DFT results

SrCaSc2P2O2 (space group Pm) by MACE-MPA-0+D3(BJ) (machine-learned potential) (remark: doubtful: it relaxed to a cell whose proportions differ from the given one's by over 8%) -> bulk modulus K 67 GPa
Ta2O5 (space group Cmmm, #65), at 1.5 GPa by hybrid DFT (HSE06) -> theoretical energy gap 3.58 eV [expt.: Ta2O5 (phase not stated) at ambient pressure: band gap = 3.9 eV]
ZnSnF6 (space group R-3, #148) by MACE-MPA-0 (machine-learned potential) -> V/N 15.0 Å3/atom [expt.: volume = 13.55 Å³/atom (diffraction)]
ordered AgGa0.5Al0.5S2 (space group I-4, #82) by DFT (LDA) -> bulk modulus K 82 GPa
CsSrH2F (space group P4/mmm, #123), at 1 GPa by DFT (r2SCAN) -> lowest q = 0 optical phonon frequency ν_opt (minus sign if imaginary) 52.19 cm⁻¹, direction-averaged optical dielectric constant 2.788, n_avg (long-wavelength limit, mean over directions) 1.670, birefringence n∥ − n⊥ relative to the optic axis -0.008
YScAg2Ge2 (space group P3m1) by hybrid DFT (HSE06) (remark: without LO-TO splitting) -> highest phonon wavenumber at q = 0 (without LO–TO splitting) 235 cm⁻¹
InAu2Sb (space group Pm, #6), under uniaxial strain of -1.5% in the [010] direction by DFT (r2SCAN) -> lowest q = 0 optical phonon frequency ν_opt (minus sign if imaginary) 30.85 cm⁻¹
Ag2HgGeTe3S (space group Cm, #8) by hybrid DFT (HSE06) -> theoretical energy gap 0.72 eV
SrAl4S7 (space group C2/c, #15) by optPBE-vdW -> me* 0.32 m0
Hf3Sc2Zn (space group P4/mmm) by PET-OMat-S (machine-learned potential) (remark: without LO-TO splitting) -> highest phonon wavenumber at q = 0 (without LO–TO splitting) 178 cm⁻¹
ordered Hf0.75Zr0.25O2 (space group P2/m, #10) by vdW-DF3-opt2 -> me* 0.93 m0
InSbSe3 (space group Cmc2_1, #36) by r2SCAN+D3(BJ) -> lowest q = 0 optical phonon frequency ν_opt (minus sign if imaginary) 32.67 cm⁻¹
NaAg3Br3I (space group P4/mmm) by PBE0 -> Debye temperature from elastic constants 153.2 K
SrCaAuSb (space group F-43m, #216), +1.5% strain along the [100] axis, no transverse cell relaxation by DFT (r2SCAN) -> theoretical smallest direct gap 0.787 eV
SrPbP (space group P4/nmm, #129), at 1.5 GPa by r2SCAN+SOC -> N(E) within ~0.2 eV of EF 0.279 states/eV per atom
HfV2N (space group P4/nmm, #129) by DFT (r2SCAN) -> D_calc 9.593 g/cm³, average nearest-neighbor distance 2.222 Å, cell parameter a 3.171 Å, lattice constant c 10.13 Å, average distance from the Hf site to its 5 nearest neighbors 2.245 Å
BaWP3 (space group C2/m, #12) by DFT (r2SCAN) -> D_calc 5.353 g/cm³, average nearest-neighbor distance 2.490 Å, cell parameter a 16.65 Å, lattice parameter b 4.325 Å, lattice constant c 7.177 Å, lattice angle β of the conventional cell 96.14 deg
SnPb3SSe3 (space group Pmm2, #25) by DFT-PBEsol -> formation energy from the elements -0.52 eV atom⁻¹
ZrAg2In (space group P4mm) by DFT-PBEsol -> formation energy from the elements -0.13 eV atom⁻¹
TiPdNiSi (space group F-43m, #216) by r2SCAN+rVV10 -> N(E) within ~0.2 eV of EF 0.577 states/eV per atom, average vF 3.392 10⁵ m/s
CaZn3SeTe3 (space group R3m, #160), +1.6% (0001) biaxial strain by HSEsol -> theoretical smallest direct gap 2.030 eV
LiSc2TaO6 (space group R3), +2.25% biaxial strain in the (0001) plane, other dimensions held by GW (G0W0 from PBEsol) -> theoretical energy gap 6.21 eV
TlCdInCl6 (space group P312, #149), at the lattice parameters of TlHgInCl6 by LAK -> theoretical smallest direct gap 4.193 eV
Ta2NbMo3 (space group P4/mmm, #123) by DFT-PBEsol -> N(E) within ~0.4 eV of EF 0.704 states/eV per atom